DFT results

Formula & Symmetry & System & Method & Remark & Result & observed \\
\hline
PtS$_{2}$ & - & neutral S on the Pt site in a sheet, 36-atom supercell & HSE06@PBE & - & calculated largest eigenvalue gap in the neighborhood of the Fermi level 1.538 eV; calculated HOMO-LUMO gap 1.538 eV & - \\
SiC & P$\bar{6}$m2 & Al-on-Si substitution (site 1 of 2), 1 out of 18 & rev-vdW-DF2 & - & calculated largest eigenvalue gap in the neighborhood of the Fermi level 1.314 eV; calculated HOMO-LUMO gap 0.000 eV & undoped SiC (α, P63mc): band gap 3.02 eV (indirect) \\
BaSi$_{6}$N$_{8}$ & Imm2 & - & DFT (PBE) & - & calculated largest eigenvalue gap in the neighborhood of the Fermi level 3.275 eV; calculated HOMO-LUMO gap 3.275 eV & - \\
wurtzite CdTe & P63mc & As substituting for Te, 1 in 18 & revPBE+D3(BJ) & - & calculated largest eigenvalue gap in the neighborhood of the Fermi level 0.716 eV; calculated HOMO-LUMO gap 0.000 eV & CdTe (P63mc): band gap 1.47 eV (film, UV-Vis absorption) \\
wurtzite GaN & P63mc & P substituting for N, 1 in 18 & DFT (r2SCAN) & - & calculated largest eigenvalue gap in the neighborhood of the Fermi level 2.052 eV; calculated HOMO-LUMO gap 2.052 eV & undoped GaN (P63mc): band gap 3.44 eV (direct) \\
ordered MoSe$_{0.5}$Te$_{1.5}$ & P3m1 & Sb-on-Te substitution (site 3 of 3), 1 out of 12 & rev-vdW-DF2 & - & calculated largest eigenvalue gap in the neighborhood of the Fermi level 0.454 eV; calculated HOMO-LUMO gap 0.000 eV & - \\
PbCl2 & - & sheet & hybrid DFT (HSE06) & - & calculated largest eigenvalue gap in the neighborhood of the Fermi level 4.035 eV; calculated HOMO-LUMO gap 4.035 eV & - \\
Na4SeSO8 & F222 & point defect Cl_O (4-fold site), sublattice concentration 1/16 & DFT-LDA & - & calculated largest eigenvalue gap in the neighborhood of the Fermi level 2.813 eV; calculated HOMO-LUMO gap 0.376 eV & - \\
Sb$_{2}$Ge$_{3}$O$_{9}$ & - & 2D sheet & HSE06@PBE & - & calculated largest eigenvalue gap in the neighborhood of the Fermi level 5.577 eV; calculated HOMO-LUMO gap 5.577 eV & - \\
Al2GaInN12Sc8 & P-1, triclinic & - & PBE0 & - & calculated largest eigenvalue gap in the neighborhood of the Fermi level 2.542 eV; calculated HOMO-LUMO gap 2.542 eV & - \\
wurtzite MgO & - & - & hybrid DFT (HSE06) & - & calculated largest eigenvalue gap in the neighborhood of the Fermi level 5.175 eV; calculated HOMO-LUMO gap 5.175 eV & MgO (Fm-3m): band gap 7.83 eV \\
soda niter (NaNO$_{3}$) & - & neutral N vacancy, 40-atom supercell & HSE06@PBE & doubtful & calculated largest eigenvalue gap in the neighborhood of the Fermi level 3.315 eV & - \\
scheelite-type AgReO$_{4}$ & - & - & LAK & - & calculated largest eigenvalue gap in the neighborhood of the Fermi level 2.334 eV; calculated HOMO-LUMO gap 2.334 eV & - \\
BiSb$_{3}$S$_{3}$Te$_{3}$ & - & neutral S vacancy (next to 2 Bi and 1 Sb) in a sheet, 20-atom supercell & HSE06@PBE & - & calculated largest eigenvalue gap in the neighborhood of the Fermi level 0.907 eV; calculated HOMO-LUMO gap 0.907 eV & - \\
CaPbTe$_{2}$ & P4/mmm & neutral Pb on the Ca site, 32-atom supercell & DFT (PBE) & doubtful & calculated largest eigenvalue gap in the neighborhood of the Fermi level 1.018 eV & - \\
pyrite-type ZnSe$_{2}$ & - & neutral Zn vacancy, 24-atom supercell & mBJ & - & calculated largest eigenvalue gap in the neighborhood of the Fermi level 1.407 eV; calculated HOMO-LUMO gap 0.000 eV & - \\
ordered CdS$_{0.5}$Se$_{0.5}$ & P3m1 & - & r2SCAN0 & - & calculated largest eigenvalue gap in the neighborhood of the Fermi level 2.850 eV; calculated HOMO-LUMO gap 2.850 eV & - \\
rutile GeO$_{2}$ & P4$_{2}$/mnm & Fe-on-Ge substitution, 1 out of 8 & DFT (PBEsol) & - & calculated largest eigenvalue gap in the neighborhood of the Fermi level 0.435 eV; calculated HOMO-LUMO gap 0.435 eV & undoped GeO2 (rutile, P42/mnm): band gap 4.6 eV \\
zincblende ScN & - & neutral interstitial Li, 32-atom supercell & vdW-DF & - & calculated largest eigenvalue gap in the neighborhood of the Fermi level 2.369 eV; calculated HOMO-LUMO gap 0.000 eV & undoped ScN (Fm-3m): band gap 0.9 eV \\
MgSeO$_{4}$ & Cmcm & vanadium-on-Se substitution, 1 out of 6 & DFT (PBE) & - & calculated largest eigenvalue gap in the neighborhood of the Fermi level 3.071 eV; calculated HOMO-LUMO gap 0.000 eV & - \\
Y$_{3}$Au$_{3}$Sb$_{4}$ & I$\bar{4}$3d & neutral Y vacancy, 40-atom supercell & DFT (PBEsol) & - & calculated largest eigenvalue gap in the neighborhood of the Fermi level 0.457 eV; calculated HOMO-LUMO gap 0.000 eV & - \\
ordered Ge$_{0.5}$Si$_{0.5}$O$_{2}$ & Cmmm & Ga-on-Si substitution, 1 out of 4 & DFT (PBE) & - & calculated largest eigenvalue gap in the neighborhood of the Fermi level 2.479 eV; calculated HOMO-LUMO gap 0.000 eV & - \\
B$_{2}$NP & R3m & - & DFT-LDA & - & calculated largest eigenvalue gap in the neighborhood of the Fermi level 0.385 eV; calculated HOMO-LUMO gap 0.385 eV & - \\
ordered Cd$_{0.25}$Zn$_{0.75}$S & P3m1 & P-on-S substitution (site 3 of 4), 1 out of 16 & DFT (PBE) & doubtful: the moment doesn't fit the electron count, so bands are partly filled on this k-mesh & calculated largest eigenvalue gap in the neighborhood of the Fermi level 0.907 eV; calculated HOMO-LUMO gap 0.000 eV & Cd0.25Zn0.75S (alloy, P63mc): band gap 3.2 eV (film, optical absorption) \\